Simulation summary

At the DFT (r2SCAN) level, the HfZr3N2(20-21) surface (P-3m1) shows an E_vac − EF of 3.47 eV. At the the study of a molecule's splitting in DFT (RPBE, on a path from the gas that only a learned potential relaxed) level, the DyEr3(0001) surface (P63/mmc) (remark: on (0001)) shows a dissociative adsorption barrier of gas-phase H2 (RPBE) of 0.00 eV. At the DFT (r2SCAN) level, Fe5Pt4 (I4/mmm) shows a formation energy of the most stable exchange antisite pair of 0.26 eV. At the DFT (r2SCAN) level, the (0001) surface of ScCuSn (P63mc) shows an E_surf of 1.55 J/m2. According to DFT (r2SCAN), Mg2CdZnO4 (I-42m) has an ion-clamped dielectric constant (r²SCAN) of 3.68. According to G₀W₀@r2SCAN, with the vacuum from r2SCAN, the Zn3(AsO4)2(011) surface (P21/c) has a one-shot GW electron affinity at the most stable facet of 4.45 eV and a G0W0 ionization potential of the most stable surface of 9.76 eV. According to DFT (r2SCAN), the InS(310) surface (I4/mmm) has an E_surf of 0.37 J/m2. At the DFT (r2SCAN) level, Y3Tl (P63/mmc) shows a shear elastic modulus of 28 GPa and a tensile modulus of 70 GPa. At the r2SCAN+rVV10 level, CaMg3Si4O12 (C2) shows a mass density of 3.24 g/cm³, an energy relative to the most stable decomposition products of 17 meV/atom and an E_coh per atom of 6.22 eV per atom. According to DFT (r2SCAN), the Mn6FeZnN2(001) surface (P4/mmm) (remark: on the MnZn side of (001), next to Mn and Zn) has an adsorption energy ΔE_ads of H2 dissociated into neighboring fragments, calculated with r2SCAN of -0.05 eV. At the RPBE level, the RbFe2As2(001) surface (I4/mmm) shows an energy of hydrogen adsorption with the revised Perdew–Burke–Ernzerhof (RPBE) functional of 0.58 eV, a ΔE_OH* (RPBE) of -0.45 eV and a RPBE adsorption energy difference ΔE_H − ΔE_OH of 1.02 eV. At the DFT (r2SCAN) level, a dilute solid solution of tantalum in W2N (P63/mmc) shows a solution enthalpy ΔH_sol of tantalum of -0.86 eV, a dissolution energy of tantalum at saturation of 0.93 eV and a change in supercell volume due to one Ta atom of 1.9 Å^3. At the r2SCAN+U level, Cu8FeAl15O32 (C2/m) shows a mass density of 4.66 g/cm³ and an energy relative to the most stable decomposition products of 47 meV/atom. At the DFT (r2SCAN) level, Ga2SiS (I-42d) shows an ion-clamped dielectric constant (r²SCAN) of 10.18. According to hybrid DFT (HSE06), Sr2GeSe4 (Pnma) has a calculated band-gap energy of 2.91 eV. When Sr2GeSe4 (Ama2) is measured, the band gap is 2.0 eV (optical). At the DFT (r2SCAN) level, the SrPdSi(421) surface (P213) shows an E_surf of 1.13 J/m2. At the RPBE level, the WRu6In5(010) surface (Cmmm) shows an energy of hydrogen adsorption with the revised Perdew–Burke–Ernzerhof (RPBE) functional of -0.25 eV, an energy of sulfur adsorption with the revised Perdew–Burke–Ernzerhof (RPBE) functional of -1.135 eV and a RPBE adsorption energy difference E_ads(H) − E_ads(S) of 0.89 eV. At the r2SCAN+rVV10 level, Sr2Eu2In2N (I41/amd) shows an elongation of the crystal's equilibrium form of 1.11, a flatness of the crystal's equilibrium form of 1, a Wulff area ratio A_{hkl}/A_total for the dominant form of 29 %, a weighted surface energy of the Wulff shape of 0.822 J/m2, an E_f of a 5 nm nanoparticle of -0.552 eV per atom and a sphericity of the Wulff shape of 0.96. At the DFT (r2SCAN) level, BiGaO2 (P63/mmc) shows a shear elastic modulus of 44 GPa and a tensile modulus of 119 GPa. According to DFT (r2SCAN), the MgTiPt2(102) surface (P4/mmm) (remark: on (102), C next to Ti, H to Pt) has an adsorption energy ΔE_ads of CH4 dissociated into neighboring fragments, calculated with r2SCAN of -0.37 eV. At the DFT (r2SCAN) level, Ca2ZnO3 (Cmc21) shows a shear elastic modulus of 32 GPa and a tensile modulus of 88 GPa. At the RPBE level, the rocksalt ZrC(100) surface shows an energy of oxygen adsorption with the revised Perdew–Burke–Ernzerhof (RPBE) functional of -0.063 eV. At the r2SCAN+rVV10 level, La4Ga2O (I4/mmm) shows an elongation of the crystal's equilibrium form of 1, a flatness of the crystal's equilibrium form of 1.07, a Wulff area ratio A_{hkl}/A_total for the dominant form of 26 %, a weighted surface energy of the Wulff shape of 0.93 J/m2, an E_f of a 5 nm nanoparticle of -1.040 eV per atom and a sphericity of the Wulff shape of 0.96. According to r2SCAN+rVV10, the Ge3Se4(40-1) surface (C2/m) has an E_surf of 0.31 J/m2. According to DFT (r2SCAN), Nb3AlB8 (P6/mmm) has a heat of formation of -0.57 eV per atom. At the DFT (r2SCAN) level, Ag2MnGeTe4 (I-42m) shows a total magnetic moment per atom of 0.00 μB/atom. According to r2SCAN+rVV10, Nb3MoSe8 (R3m) has a volume of 21.9 Å³ per atom. According to r2SCAN+rVV10, MgIrB (Pnma) has a mass density of 10.18 g/cm³, an energy relative to the most stable decomposition products of 99 meV/atom, an E_coh per atom of 5.61 eV per atom and a total density of states (TDOS) at EF of 0.26 per eV per atom. According to DFT (r2SCAN), the (0001) surface of 27R-SiC (R3m) (remark: may be polar) has an E_surf of 4.29 J/m2. As measured, SiC (phase not stated) has a mean surface energy of 2.8 J/m² (ceramic). According to DFT (r2SCAN), beta-Zr (Im-3m) has a mass density of 6.61 g/cm³, an energy relative to the most stable decomposition products of 131 meV/atom, an E_coh per atom of 5.56 eV per atom and a total density of states (TDOS) at EF of 1.69 per eV per atom. Measurements on it find a density of 6.45 g/cm³ (β, high-temperature phase, first solid formed on freezing). Measurements on Zr (P63/mmc) find a cohesive energy of 6.316 eV per atom (sublimation energy). According to DFT (r2SCAN), LiPd6Pt (Fm-3m) (remark: the magnetic order is undecided) has a maximum local magnetic moment of 0.20 μ_B, a saturation magnetisation μ_0M_s of 0.13 T, a magnitude of the spin polarization at the Fermi level of 6 % and an energy gain of the FM state over the most stable alternative spin configuration of 0.0 meV per magnetic atom. According to DFT (r2SCAN), ZrTi2S (Cmcm) has a heat of formation of -0.97 eV per atom.